First-principles data

Within GGA-PBE, iron platinum antimonide (FePtSb) (P-62m) is found to have an average volume per atom of 17.1 Å^3/atom. Within GGA-PBE, lutetium cobalt ruthenium boride (Lu$_2$CoRu$_5$B$_4$) (Cmmm) is found to have an average volume per atom of 12.7 Å^3/atom. Cu was studied in GGA-PBE, where its average volume per atom equals 12.0 Å^3/atom. In the lab, Cu (Fm-3m) shows a volume of 11.81 Å³/atom (diffraction). CaCu5-type LaCo$_5$ (P6/mmm) was studied in GGA-PBEsol, where its average volume per atom equals 13.8 Å^3/atom. Experiment gives it a volume of 14.96 Å³/atom (diffraction).